crystal	symmetry	functional	bulk modulus [GPa]	experiment
BeAl2SnAs4	I-42m	r2SCAN+rVV10	73	-
V7Te	Pm-3	DFT (r2SCAN)	182	-
Sr3Mg4ON4	C2/m	DFT (r2SCAN)	85	-
tetragonal ZrO2	-	DFT (r2SCAN)	188	ZrO2 (P21/c): bulk modulus = 159 GPa (powder, 298 K, synchrotron X-ray diffraction under hydrostatic pressure)
LiCuMgSiO4	Pc	DFT (r2SCAN)	109	-
LaSbS3	P2_1/c	r2SCAN+rVV10	30	-
InAlP2	Pmc2_1	DFT (r2SCAN)	79	-
SrCe2O4	R-3m	DFT (r2SCAN)	110	-